DFT results

Task: estimate the HSE result for triclinic Cr3 Mg1 O12 Y4 in P-1.
Answer: largest absolute integrated magnetization in any Cr atomic sphere 2.42 μ_B

Q: What does r²SCAN give for Sc2CoAs in P21/m?
A: The maximum ρλ over the transport axes is 313 ×10⁻¹⁶ Ω m².

Q: What does r²SCAN give for monoclinic Ba2 O6 Po1 Pu1 in C2/m?
A: The atomic volume is 16.9 A^3/atom.

Q: What does r²SCAN+rVV10 shifted to the HSE06 gap give for CuAuAl2Te4 in Pmn21?
A: The zero-frequency electronic refractive index is 2.93, the optical dielectric constant is 8.58, the refractive index at a wavelength of 589 nm is 3.34, the Δn(λ → ∞) is 0.100, the birefringence Δn at 589 nm is 0.205 and the energy at which direct absorption first reaches 1 per micrometre is 1.78 eV.

Q: What does r²SCAN give for tetragonal Ag4 Cu1 La5 in P4/mmm?
A: The bulk elastic modulus is 54 GPa.

Q: What does r²SCAN give for orthorhombic La1 Pt1 Zn1 in Pnma?
A: The maximum ρλ over the transport axes is 30.8 ×10⁻¹⁶ Ω m².

Q: What does r²SCAN give for LiVTe2 in C2/m?
A: The density of states at the Fermi energy is 0.31 per eV per atom.

Task: estimate the r²SCAN+rVV10 result for PbHgCl4 in C2/c.
Answer: dNN(Hg–Cl) 2.46 Å and dNN(Pb–Cl) 2.90 Å

Q: What does r²SCAN give for UTiNb2O10 in Fddd?
A: The electron DOS mass mde is 39 mₑ, the NC (300 K) is 6.1e+21 cm^-3, the spacing of the two lowest CBs is 0.00 eV, the mh* is 5.5 mₑ, the valence-band density-of-states effective mass is 7.0 mₑ and the NV (300 K) is 4.6e+20 cm^-3.

Q: What does r²SCAN give for tetragonal Cs1 Na2 O4 Sb1 in I-42m?
A: The electron DOS mass mde is 0.46 mₑ, the NC (300 K) is 7.9e+18 cm^-3, the spacing of the two lowest CBs is 3.62 eV, the mh* is 2.1 mₑ, the valence-band density-of-states effective mass is 11 mₑ and the NV (300 K) is 9.1e+20 cm^-3.

Task: estimate the r²SCAN result for orthorhombic Ba2 Pt1 Zn1 in Amm2.
Answer: ε1 at 633 nm -6.4 and imaginary dielectric function ε2(633 nm) 12

Task: estimate the r²SCAN result for monoclinic ordered In0.5Al0.5F2 in C2/c.
Answer: bulk elastic modulus 46 GPa

Task: estimate the HSE result for monoclinic O1 Sr3 Te2 in C2/c.
Answer: theoretical direct band gap 3.27 eV, theoretical fundamental gap including spin–orbit effects 3.04 eV and theoretical direct gap Eg,dir with spin-orbit coupling included 3.04 eV

Q: What does r²SCAN give for Au3Sn2Bi in P21/m?
A: The electric field gradient (EFG) Vzz at bismuth nuclei is -6.19 ×10²¹ V/m², the asymmetry parameter η of the Bi EFG tensor is 0.56, the magnitude of CQ(Bi) is 63.2 MHz and the Bi NQR frequency ν_NQR (highest line) is 10.3 MHz.

Task: estimate the r²SCAN+SOC result for triclinic Ag1 Br1 I1 in P-1.
Answer: r2SCAN band gap with spin-orbit coupling 0.92 eV

Q: What does r²SCAN+rVV10 give for monoclinic Br6 Ca2 Hg1 in C2/m?
A: The dNN(Hg–Br) is 2.84 Å and the dNN(Ca–Br) is 2.88 Å.

Task: estimate the r²SCAN result for tetragonal ordered LaMg0.5Zn1.5Ge2 in P-4m2.
Answer: shear modulus 32.5 GPa, tensile modulus 84.7 GPa, Poisson's ratio ν 0.30, density 6.37 g/cm³, bulk modulus 71.0 GPa and universal anisotropy index (5G_V/GR + KV/KR − 6) 0.30

Task: estimate the r²SCAN result for NaYRuH6 in F-43m.
Answer: formation energy from the elements -0.59 eV/atom

Task: estimate the r²SCAN+rVV10 result for K2AuTaS4 in Fddd.
Answer: formation energy from the elements -1.13 eV/atom

Task: estimate the r²SCAN+rVV10 result for tetragonal Ag2 Al1 Ge1 Se4 in I-4.
Answer: electric field gradient (EFG) Vzz at aluminum nuclei 0.23 ×10²¹ V/m², asymmetry parameter η of the Al EFG tensor 0.00, magnitude of CQ(Al) 0.802 MHz, Al NQR frequency ν_NQR (highest line) 0.241 MHz, electric field gradient (EFG) Vzz at germanium nuclei -0.53 ×10²¹ V/m² and asymmetry parameter η of the Ge EFG tensor 0.00

Task: estimate the r²SCAN+SOC result for cubic Cu3 Li1 Mn1 S4 in P-43m.
Answer: orbital magnetic moment of copper with spins along the a axis 0.019 μ_B, orbital magnetic moment of manganese with spins along the a axis -0.019 μ_B and orbital magnetic moment of sulfur with spins along the a axis -0.003 μ_B

Q: What does r²SCAN+U give for triclinic B2 Ba2 Fe1 O6 in P-1?
A: The formation energy from the elements is -2.79 eV/atom.

Task: estimate the r²SCAN result for monoclinic Fe1 Se4 Ta2 in C2/m.
Answer: magnitude of ms(Fe) with SOC 3.23 μ_B

Task: estimate the r²SCAN result for Ru5InSi4 in P4/mmm.
Answer: unscreened free-electron (Drude) plasma energy 5.04 eV, lowest principal unscreened plasma frequency 3.65 eV, energy of the lowest plasmon mode 21.67 eV, solar absorptance at zero transmittance 46 %, T_lum (film thickness 10 nm) 31 % and width of the hyperbolic frequency range 0.00 eV

Q: What does r²SCAN give for LaBi2O4Te in P4/mmm?
A: The occupation n_6p per Bi atom is 1.5, the EF-referenced center of mass of the occupied Bi 6p partial DOS is -3.99 eV, the occupation n_2p per O atom is 4.9, the EF-referenced center of mass of the occupied O 2p partial DOS is -2.92 eV, the occupation n_5s per Te atom is 1.9 and the EF-referenced center of mass of the occupied Te 5s partial DOS is -10.10 eV.

Q: What does r²SCAN give for palladseite (Pd17Se15)?
A: The atomic volume is 19.1 A^3/atom.
In experiments on it, the volume is 18.64 Å³/atom (diffraction).

Task: estimate the r²SCAN+rVV10 result for cubic perovskite RbPbCl3.
Answer: formation energy from the elements -1.73 eV/atom

Task: estimate the r²SCAN result for triclinic Cl3 Re6 Se8 Tl1 in P-1.
Answer: occupation n_6s per Tl atom 2.0, centroid of the occupied Tl 6s PDOS (E_VBM = 0) -4.19 eV, occupation n_6p per Tl atom 0.7, occupation n_5d per Re atom 5.6, centroid of the occupied Re 5d PDOS (E_VBM = 0) -2.97 eV and occupation n_4p per Se atom 4.3

Q: What does r²SCAN give for hexagonal Ga3 Ir1 Rh2 Ti3 in P-62m?
A: The density of states at the Fermi level with spin-orbit coupling is 0.25 per eV per atom.

Q: What does r²SCAN give for tetragonal C1 La2 Mg1 Ru1 in P4/mmm?
A: The volume-normalised absorption cross-section of a small spherical particle in water over 400–700 nm is 21 μm²/μm³ and the volume-normalised absorption cross-section of a small spherical particle in water over 700–1350 nm is 5.5 μm²/μm³.

Task: estimate the r²SCAN result for orthorhombic Pt1 Ru5 Y6 in Immm.
Answer: mean atoms-in-molecules (AIM) charge on Y 1.55 e, mean atoms-in-molecules (AIM) charge on Ru -1.49 e and mean atoms-in-molecules (AIM) charge on Pt -1.80 e

Task: estimate the r²SCAN result for tetragonal Al2 Hf2 Ni3 Pd1 in P-4m2.
Answer: volume-normalised absorption cross-section of a small spherical particle in water over 400–700 nm 16 μm²/μm³ and volume-normalised absorption cross-section of a small spherical particle in water over 700–1350 nm 8.9 μm²/μm³